Computed values

According to r2SCAN+SOC, TiAu4 (I4/m) (uniaxially strained by +1.5% along [100]) has a DOS near E_F (about ±0.2 eV) of 0.596 states/eV per atom.
According to PBEsol, TiCu3 (P63/mmc) has a DOS near E_F (about ±0.2 eV) of 0.973 states/eV per atom, a G_H of 39.94 GPa, a polycrystalline Young's modulus (Hill) of 110.4 GPa, an elastic tensor component C11 of 195.6 GPa, an elastic tensor component C12 of 158.6 GPa and an elastic tensor component C13 of 104.0 GPa.
According to PBEsol+SOC, La4Fe2Zn2BC (I4/mmm) has a DOS near E_F (about ±0.2 eV) of 0.889 states/eV per atom, a maximum site-projected spin moment of 0.519 Bohr magnetons and a largest orbital moment magnitude on any atom of 0.055 Bohr magnetons.
At the LDA level, ordered CdSn0.5Si0.5As2 (I-42m) (ε = +3.6% along [100], all other strain components zero) shows a DOS near E_F (about ±0.2 eV) of 0.115 states/eV per atom, a strain energy E_s of 8.515 meV per atom and a uniaxial stress (tension positive) of 2.882 GPa.
At the HSE12s level, Ag3Si (P63/mmc) shows a DOS near E_F (about ±0.2 eV) of 0.225 states/eV per atom.
According to PBEsol, Ti4BN3 (Pm-3m) has a DOS near E_F (about ±0.2 eV) of 0.359 states/eV per atom, a G_H of 186.8 GPa, a polycrystalline Young's modulus (Hill) of 455.0 GPa, an elastic tensor component C11 of 556.8 GPa, an elastic tensor component C12 of 125.3 GPa and an elastic tensor component C44 of 169.6 GPa.
At the PBEsol level, MgCd4O5 (I4/m) (-1% biaxial strain in the (100) plane) shows a DOS near E_F (about ±0.2 eV) of 0.107 states/eV per atom, a strain energy E_s of 1.667 meV per atom and a mean in-plane stress (negative in compression) of -2.225 GPa.
According to LDA, hcp Co has a DOS near E_F (about ±0.2 eV) of 0.820 states/eV per atom, a spin polarization near the Fermi level of -63.56 % and a maximum site-projected spin moment of 1.605 Bohr magnetons. As measured, it has an ordered moment of 1.71 μB (powder, for Co).
At the HSE06 level, Sc2C (P63mc) shows a DOS near E_F (about ±0.2 eV) of 0.420 states/eV per atom.
According to HSE06, TiIrCu (Cmcm) (at p = 5 GPa) has a DOS near E_F (about ±0.2 eV) of 0.183 states/eV per atom.
At the r2SCAN+rVV10 level, HfVW2 (Cmmm) shows a DOS near E_F (about ±0.2 eV) of 0.889 states/eV per atom and an average band velocity magnitude at E_F of 4.406 10⁵ m/s.
According to WC, Hf3MoRu2 (P4/mmm) (remark: doubtful) has a DOS near E_F (about ±0.2 eV) of 0.644 states/eV per atom.
According to vdW-DF3-opt1, Ni2Ge (P63/mmc) (biaxial ε_∥ = +0.5%, (11-20) plane) has a DOS near E_F (about ±0.2 eV) of 0.612 states/eV per atom.
At the BEEF-vdW level, Ti2YS (R3m) (in the unit cell of Ti2InS) shows a DOS near E_F (about ±0.2 eV) of 1.016 states/eV per atom and an average band velocity magnitude at E_F of 2.115 10⁵ m/s.
At the PBEsol level, PdZn7 (Fm-3m) shows a DOS near E_F (about ±0.2 eV) of 0.236 states/eV per atom.
At the PBEsol level, TiAuZnGa (Pmmm) shows a DOS near E_F (about ±0.2 eV) of 0.544 states/eV per atom, an average band velocity magnitude at E_F of 4.571 10⁵ m/s, a G_H of 57.71 GPa, a polycrystalline Young's modulus (Hill) of 151.5 GPa, an orientationally averaged unscreened plasma frequency of 4.709 eV and an orientation-averaged ρλ product of 11.62 10⁻¹⁶ Ω m².